DFT results

WSe$_{3}$ (P4/ncc, no. 130), -1% equibiaxial strain in (001) / PBE+D3(BJ) / cell volume per atom 27.8 Å3/atom
ZnTe / DFT-PBEsol / lattice constant a 6.069 Å / D$_{calc}$ 5.735 g/cc / mean distance to the closest neighbouring atom 2.628 Å [measured: a = 6.104 Å (zincblende, 298 K), density = 5.72 g/cm³ (zincblende, 300 K)]
SnSSe (P3m1, no. 156), P3m1 ordering, 20% unlike pairs / PBE0 / computed band gap E$_{g}$ 1.83 eV [measured: SnSSe (alloy, P-3m1): band gap = 1.59 eV (nanostructure, diffuse reflectance)]
Bi2S3, sheet, +6% uniaxial strain along a shortest lattice vector / DFT-PBEsol (remark: doubtful) / orientationally averaged effective hole mass (harmonic average) 0.699 mₑ